Simulation summary

Q: What does PBEsol give for FeIr in R-3m (-1.5% (0001) biaxial strain)?
A: The magnetic moment is 0.00 Bohr magnetons per atom.

Task: estimate the PBEsol result for MoSi3C4 in P3m1.
Answer: volume 10.9 A^3/atom

Q: What does B3LYP give for LiAuS2 in Pnnm?
A: The calculated lowest direct band-gap energy E_dir is 2.661 eV.

Task: estimate the PBE+D3(BJ) result for HfPtSe4 in P2/m (remark: doubtful: the gap is so narrow that the bands may be crossed or inverted).
Answer: calculated lowest direct band-gap energy E_dir 0.576 eV

Task: estimate the MACE-MPA-0 (machine-learned potential) result for In2Ga2SbBi3 in Pm (-3.6% (001) biaxial strain).
Answer: E(ε) − E(0) 5.751 meV per atom and half-trace of the in-plane stress tensor (compression negative) -0.747 GPa

Q: What does PBEsol give for WN2 (tungsten dinitride) in P63/mmc (under uniaxial strain of +2.4% in the [0001] direction) (remark: without LO-TO splitting)?
A: The highest Γ-point phonon frequency is 1055 cm^-1.

Q: What does PBE+U give for Ni5ZnO8 in F-43m?
A: The largest single-site spin moment (m_max) is 2.010 Bohr magnetons.

Task: estimate the PET-OMat-S (machine-learned potential) result for Ti2Sn in P63/mmc (at a pressure of 2.5 GPa).
Answer: volume 18.0 A^3/atom
Experimentally, Ti2Sn (P63/mmc) at ambient pressure has a volume of 17.81 Å³/atom (diffraction).

Task: estimate the RPBE result for CdZn2S3 in P3m1 (-3.6% uniaxial deformation along [1-100], cell otherwise fixed).
Answer: electron effective mass 0.18 m_0

Task: estimate the PBE result for RuNiSi2 in P21 (+0.8% (100) biaxial strain).
Answer: volume 12.4 A^3/atom

Task: estimate the LDA result for a 2D form of Sb2SeTe2.
Answer: calculated electronic band gap 0.86 eV

Task: estimate the MACE-MPA-0 (machine-learned potential) result for ordered CdS0.5Te0.5 in P3m1 (remark: without LO-TO splitting).
Answer: highest Γ-point phonon frequency 227 cm^-1